First-principles data

| Crystal | Symmetry | System | Theory | Remark | Result | measured |
|---|---|---|---|---|---|---|
| monoclinic ZrW5N6 | No. 12 | - | MACE-MPA-0 (machine-learned potential) | - | lowest q = 0 optical phonon frequency ν_opt (minus sign if imaginary) -322.3 cm⁻¹ | - |
| zinc-blende BP | F-43m | - | DFT-PBEsol | - | bulk modulus 169 GPa | bulk modulus = 173 GPa |
| cubic HfPtSn | No. 216 | - | PET-OMat-S (machine-learned potential) | - | volume per atom 21.6 Å3/atom | volume = 20.94 Å³/atom (diffraction) |
| monoclinic HfZr4Ti3Si8 | No. 6 | -0.75% (001) biaxial strain | WC | - | calculated VBM–CBM gap 0.00 eV | - |
| PbSrFeBiO6 | F-43m | at 6 GPa | DFT-PBEsol | not the ground state | electronic density of states near the Fermi level (within about 0.2 eV) 0.301 states/eV per atom; DOS spin polarization near E_F -81.64 %; maximum atom-resolved spin moment 2.342 Bohr magnetons | - |
| hexagonal Mg2PCl | No. 187 | - | DFT-PBE | doubtful | hole conductivity effective mass (directional harmonic mean) 0.649 m_0 | - |
| cubic Ta3Li | No. 223 | - | DFT-PBEsol | - | formation energy per atom 0.46 eV per atom | - |
| perovskite RbMnF3 | - | +1.6% (001) biaxial strain | DFT-PBE | - | total magnetic moment per atom 0.00 Bohr magnetons per atom | - |